Formula & Space group & System & Functional & Result & experimental value \\
\hline
GaFeSr$_{2}$O$_{5}$ & Ima2 & - & DFT-PBEsol & largest atomic moment 2.76 μB; magnetisation 0.00 T; size of the spin polarisation at Fermi level 0.0 %; lead of parallel spins over the best other order -7 meV per magnetic atom & - \\
LiFe2F6 & C2 & - & DFT-r2SCAN & volume 11.1 Å³ per atom & LiFe2F6 (P42nm): volume = 11.34 Å³/atom (diffraction) \\
ZrFeOF$_{5}$ & Imma & - & DFT-PBE & computed band gap 0.98 eV & - \\
lithium nickel dioxide (LiNiO$_{2}$) & C2/m & - & r²SCAN+U & formation energy -1.49 eV per atom & LiNiO2 (R-3m): formation enthalpy = -593.2 kJ/mol (powder, 298 K, high-temperature oxide melt drop solution calorimetry) \\
GaNi$_{3}$Mg$_{2}$ & P$\bar{3}$m1 & - & DFT-r2SCAN & volume 12.9 Å³ per atom & - \\
Rb2HgTe2 & Ibam & gap: HSE06, wavelength: 589, thickness: 500 & HSE06 (with PBE's spin-orbit coupling added) & computed excess of the least direct gap over the band gap with spin-orbit coupling 0.12 eV & - \\
Au$_{3}$Cs$_{2}$S$_{2}$F & R$\bar{3}$m & - & DFT-PBE & net magnetic moment 0.00 μB per atom & - \\
NiThP & P6$_{3}$/mmc & - & DFT-r2SCAN & density 9.72 g/cm³; energy above competing phases -47 meV/atom; cohesive energy 5.96 eV/atom; states at Fermi level 0.49 per eV per atom & - \\